Simulation summary

tetragonal Pt2ThGe2 [P4/nmm, #129], -1% biaxial strain parallel to (001)
functional: PBEsol
remark: doubtful
elastic strain energy: 1.716 meV/atom

rhombohedral Hf3SSe5 [R3, #146], +1% biaxial strain parallel to (0001)
functional: LDA
electron effective mass: 0.50 mₑ

monoclinic ordered In0.5Al0.5N [Cm, #8]
functional: LAK
calculated E_g^dir: 1.931 eV
measured: In0.5Al0.5N (alloy, wurtzite, P63mc): optical gap 2.56 eV (film, sputtered on sapphire, degenerate n-type 10^20-10^21 cm-3, Burstein-Moss shifted)

CuAu-ordered GaP0.5As0.5 [P-4m2, #115], -0.5% biaxial strain parallel to (001)
functional: GFN1-xTB (tight binding)
elastic strain energy: 0.353 meV/atom
average of the two in-plane principal stresses (tension taken as positive): -0.486 GPa

cubic PdNi [Pm-3m, #221], P = 1.5 GPa
functional: EAM (force field)
C11: 130.4 GPa
C12: 149.8 GPa
C44: 87.47 GPa

trigonal tellurium
functional: PBE
cell volume per atom: 35.1 Å3/atom
measured: volume 33.99 Å³/atom (diffraction)

ordered PdSe0.5Te0.5, two-dimensional crystal, at the lattice parameters of Ni2SeTe
functional: HSE06
remark: doubtful: this k-mesh is coarse for a metal
E_vac − E_F: 5.54 eV

monoclinic Pt3ZrSi3Ge [Pm, #6], -1% biaxial strain parallel to (001)
functional: PET-OMAD-S (machine-learned potential)
elastic strain energy: 2.427 meV/atom
average of the two in-plane principal stresses (tension taken as positive): -2.486 GPa